Simulation summary

According to DFT (r2SCAN), BeInAlSe$_4$ (I-4, tetragonal) has an elastic constant C33 of 69.41 GPa, an elastic constant C44 of 37.39 GPa, a Poisson's ratio (Hill average) of 0.258, a longitudinal speed of sound in a polycrystal of 4.255 km/s, a transverse speed of sound in a polycrystal of 2.430 km/s and an elastic Debye temperature of 277.7 K.
According to optPBE-vdW, 2H-tin disulfide (ε = -3% along [1-100], all other strain components zero) has an energy relative to the unstrained cell of 8.457 meV/atom and a uniaxial stress, positive in tension of -3.709 GPa.
At the DFT (PBEsol) level, mercury telluride (HgTe) (P4$_2$/mnm, tetragonal) ((001)-plane biaxial strain: +0.5%) shows an energy relative to the unstrained cell of 0.289 meV/atom and a mean in-plane stress, positive in tension of 0.253 GPa.
According to DFT (r2SCAN), LaZnInGa$_2$ (Imm2, orthorhombic) has a density of states within about 0.2 eV of the Fermi level of 0.237 states/eV per atom, a Drude plasma energy (mean over directions) of 3.664 eV and a resistivity times mean free path, ρλ (mean over directions) of 30.37 10⁻¹⁶ Ω m².
According to MS1, MgZrSe$_2$ (P6$_3$/mmc, hexagonal) has a mean electron effective mass of 0.59 electron masses.
According to DFT (r2SCAN), GaAl$_5$PAs$_5$ (P3m1, trigonal) ((0001)-plane biaxial strain: +1.2%) has a calculated smallest direct gap of 1.600 eV.
According to LDA (VWN), Fe3Co4Ge (P4/mmm) (at 4 GPa) has a net magnetic moment of 1.76 μB per atom.
According to WC, Sr4PbS5 (I4/mmm) has a volume of 26.7 Å³ per atom.
According to MACE-MPA-0 (machine-learned potential), BaGaAlSe4 (P4/nbm) (-1.5% biaxial strain in the (001) plane) has a volume of 29.4 Å³ per atom.
According to hybrid DFT (HSE06), Ti$_2$SiN (R-3m, rhombohedral) (remark: without LO-TO splitting) has a highest zone-center phonon frequency of 628 cm⁻¹.
At the HSE06+D3(BJ) level, PtTe (R-3m) (-0.8% biaxial strain in the (0001) plane) shows a volume of 21.1 Å³ per atom. In experiments on unstrained PtTe (R-3m), the volume is 22.65 Å³/atom (diffraction).
According to DFT (r2SCAN), Sr$_2$Ni$_3$ (Immm, orthorhombic) has an elastic Debye temperature of 245.1 K.